Compound  Symmetry  Case  Method  Remark  Result  experiment
Ga₆P₃AsSb₂  Pm  Liᵢ[0], cell size N_atoms = 24  DFT (PBEsol)  -  maximum host-atom displacement 0.121 Å  -
Si₃CGe₂  Imm2  Ga_Si (next to 2 C), with 16.7% gallium and +1.6% equibiaxial strain parallel to (001) in the ordered crystal's frame  DFT (PBE)  -  density of states within about 0.4 eV of the Fermi energy 0.197 states/eV per atom  -
CdZnSe₂  R3m  (112̄0) surface, d_slab = 4.1 Å  DFT-LDA  -  surface energy γ 0.38 J/m^2  -
FePtNi2  Cmmm  Pd substituting for Ni, 25% Pd  DFT (r2SCAN)  -  density of states within about 0.4 eV of the Fermi energy 0.740 states/eV per atom; spin polarisation near the Fermi level -57.19 %; total magnetic moment per cell 9.437 μ_B; max. atomic spin moment ms 3.250 μ_B  -
W₄GaS₈  F4̄3m  -  PET-OMat-S (machine-learned potential)  -  shear modulus (VRH average) 40.24 GPa; Hill Young's modulus EH 104.7 GPa; c11 136.0 GPa; c12 63.64 GPa; c44 43.22 GPa  -
Zr₂AlP  Pmn2₁  -  DFT (PBEsol)  -  atomic volume 17.5 Å^3/atom  -
BaSb₂O₆ (barium antimonate)  P3̄1m  (112̄0) surface, d_slab = 10.8 Å  DFT (r2SCAN)  -  electron affinity χ 4.36 eV  -
SiGe  Pmm2  (010) surface, 13.9 Å layer with hydrogen surface passivation  HSE06@PBE  -  ionisation energy 4.86 eV  -
Re₂AlB₂  Cmmm  -  DFT (r2SCAN)  -  density of states within about 0.4 eV of the Fermi energy 0.281 states/eV per atom  -
CuPt-ordered Ga₂PAs  R3m  (112̄0) surface, d_slab = 8.0 Å  PBE+D3(BJ)+SOC  -  electron affinity χ 3.98 eV  -
E-phase TiNiSi  -  (001) surface, d_slab = 13.9 Å  DFT-LDA  -  work function φ 3.98 eV  -
MgSiN2  P3m1  (11-20) surface, 7.7 Å film  HSE06@PBE  -  computed Eg^dir 3.036 eV  MgSiN2 (Pna21): smallest direct gap = 6.35 eV (film, optical transmittance)
Si₈Ge₃C₅  I4̄m2  -  DFT (PBEsol)  doubtful: the cell and its end members may not have kept one structure  mixing enthalpy with respect to F4̄3m SiC and F4̄3m SiGe 428.4 meV/atom  -
WSSe  -  I_Se in a sheet, 1 in every 12 substituted  DFT (PBEsol)  doubtful  substitution energy E_sub 2.07 eV  -
TaSnS₂  P6₃/mmc  V_S[0], 32-atom cell, chemical potentials of the pure elements  DFT (PBE)  -  E_f 3.40 eV  -
MnAu  Pm3̄m  -  DFT (PBEsol)  not the ground state  density of states within about 0.4 eV of the Fermi energy 0.641 states/eV per atom; spin polarisation near the Fermi level -51.45 %; max. atomic spin moment ms 3.848 μ_B  MnAu (phase not stated): ordered moment = 4.6 μB (for Mn, neutron diffraction)
BN (boron nitride)  F4̄3m  (110) surface, d_slab = 9.0 Å  DFT (PBE)  -  ionisation energy 6.65 eV  -
Ga₃Al₃As₂PSb₃  P31m  -  PBE+D3  doubtful: the gap is so narrow that the bands may be crossed or inverted  computed bandgap 0.14 eV  -
C54 titanium disilicide  -  (010) surface, d_slab = 12.3 Å  DFT (PBE)  -  density of states within about 0.2 eV of the Fermi energy 0.498 states/eV per atom  -
WMo₃O₁₂  Amm2  -  r²SCAN+rVV10  -  ΔEf -2.14 eV/atom  -
W₃AlMo₂N₆  Cm  -  DFT (r2SCAN)  -  density of states within about 0.4 eV of the Fermi energy 0.304 states/eV per atom  -
TaNb₃P₄  C2  -  r²SCAN+rVV10  doubtful: it includes the strain energy of another functional's geometry  ΔEf -1.10 eV/atom  -
fluorite-type cobalt disilicide  -  (111) surface, d_slab = 6.2 Å  DFT (r2SCAN)  -  surface energy γ 1.61 J/m^2  -
sulvanite-type copper tantalum selenide  -  V_Ta[0], 32-atom cell, chemical potentials of the pure elements  DFT-LDA  doubtful: it includes the strain energy of another functional's geometry  E_f 5.42 eV  -